DFT results

Crystal	Symmetry	System	Theory	Remark	Result	observed
SrPr₂Si₂S₈	Cc	-	r2SCAN	-	energy of formation -1.73 eV per atom	-
Fe₁₁Ga₁₃O₃₂	P1̄	-	r²SCAN+U	the magnetic order is undecided	largest atomic moment 3.96 μB; magnetisation 0.10 T; lead of parallel spins over the best other order 0.0 meV per magnetic atom	-
Mn3Co2	P4132	-	r2SCAN	-	density 7.25 g/cm³; energy above competing phases 178 meV/atom; cohesive energy 3.86 eV/atom; states at Fermi level 0.56 per eV per atom	-
YCo₃GeB	P6/mmm	-	r2SCAN	the magnetic order is undecided	largest atomic moment 0.25 μB; magnetisation 0.00 T; size of the spin polarisation at Fermi level 0.00 %; lead of parallel spins over the best other order -2 meV per magnetic atom	-
Fe5SiB2	I4/mcm	u: 7.6, double counting: fixed, bands: r2scan, kelvin: 600	r²SCAN+DMFT at 600 K with U = 7.6 eV and a fixed double counting, paramagnetic	-	paramagnet's gap by DMFT 0.0 eV; paramagnet's largest lasting local moment along one axis by DMFT 0.83 μB; largest instantaneous local moment along one axis by DMFT 1.89 μB	Fe5SiB2 (I4/mcm): band gap = 0 eV (metallic, no gap)
HgAu2SiSe2S2	C2	-	r2SCAN	-	calculated band gap 1.70 eV	-
SrRhGe₂	Cmcm	-	r2SCAN	-	density 6.60 g/cm³; energy above competing phases 49 meV/atom; cohesive energy 4.44 eV/atom; states at Fermi level 0.45 per eV per atom	-
Ni₂Rh	I4/mmm	-	r2SCAN	-	shear modulus 112 GPa; Young's modulus 289 GPa	-
MnGa₄	Im3̄m	(110) facet	r2SCAN	-	work function 3.90 eV	-
Ni3Cu2Ga	P4/mmm	-	r2SCAN	-	bulk modulus 191 GPa	-
Y₂Ru	Pnma	(100) facet	r2SCAN	-	surface energy 0.93 J/m²	-
FeCo₄	I4/m	-	r2SCAN	-	energy given off on taking up solid S 1.03 eV per S atom; mass that the first step takes up as S 29.3 %	-
MgMn2SnO6	R3	double counting: fixed, bands: pbesol, kelvin: 600	PBEsol+DMFT at 600 K with a fixed double counting, paramagnetic	-	paramagnet's gap by DMFT 1.46 eV; paramagnet's largest lasting local moment along one axis by DMFT 4.72 μB; largest instantaneous local moment along one axis by DMFT 4.75 μB	-
K₂SrBe₂F₈	R3̄m	-	HSE06	-	calculated band gap 9.69 eV	-
Ba₂CoO₄	P2₁/c	-	r²SCAN+U	-	largest atomic moment 2.94 μB; magnetisation 0.00 T; lead of parallel spins over the best other order -9 meV per magnetic atom	ordered moment = 2.69 μB (for Co, at 5 K, by neutron diffraction, on a single crystal)
TaNbO₄	I4₁	-	G0W0@r²SCAN	-	calculated excess of the least direct gap over the band gap by G0W0, before the exciton 0.24 eV	-